As measured, Ti (P63/mmc) has a volume of 17.66 Å³/atom (diffraction).
Q: What does MACE-MPA-0 (machine-learned potential) give for α-Ti?
A: The volume is 17.3 Å³/atom.

Task: estimate the PBE result for ordered Sn0.2Si0.8C in Cm, #8.
Answer: volume 11.5 Å³/atom

When Cu2O (Pn-3m) is measured, the volume is 12.97 Å³/atom (diffraction).
Task: estimate the PBE+U result for cuprite Cu2O.
Answer: volume 13.6 Å³/atom

Task: estimate the MACE-MPA-0 (machine-learned potential) result for Na2TaNbO6 in C2, #5.
Answer: volume 14.1 Å³/atom

Task: estimate the AM05 result for LaY3N4 in Pm-3m, #221.
Answer: volume 15.3 Å³/atom

In the lab, FeTe2 (Pnnm) shows a volume of 21.44 Å³/atom (diffraction).
Q: What does LDA give for marcasite FeTe2?
A: The volume is 20.5 Å³/atom.

Task: estimate the PBEsol result for ordered CoGe0.4Si0.6 in C2/m, #12.
Answer: volume 11.1 Å³/atom

Q: What does PBE+D3(BJ) give for Bi4Sb2Te9 in C2/m, #12?
A: The volume is 32.9 Å³/atom.

Q: What does PET-OMat-S+D3(BJ) (machine-learned potential) give for Cd3HgSTe3 in R3m, #160?
A: The volume is 32.1 Å³/atom.

Q: What does PET-MAD-S 1.6+D3(BJ) (machine-learned potential) give for InGaAlSb3 in Imm2?
A: The volume is 30.6 Å³/atom.

Task: estimate the r²SCAN+D3(BJ)-ATM result for CdBiO2Br in P21/m, #11.
Answer: volume 19.9 Å³/atom

Task: estimate the MACE-MPA-0 (machine-learned potential) result for ScGaAl2N4 in Cm, #8.
Answer: volume 11.8 Å³/atom

Q: What does PBEsol give for CdZnAl3GaO8 in R3m?
A: The volume is 10.3 Å³/atom.

Task: estimate the PET-MAD-S 1.6 (machine-learned potential) result for ordered In0.5Al0.5Sb in R3m, #160.
Answer: volume 32.1 Å³/atom

Q: What does PBEsol give for Ge4Si3C in Cm, #8?
A: The volume is 18.7 Å³/atom.

Task: estimate the PBE+D3 result for ordered Al0.75Ga0.25Sb in P-43m, #215.
Answer: volume 29.8 Å³/atom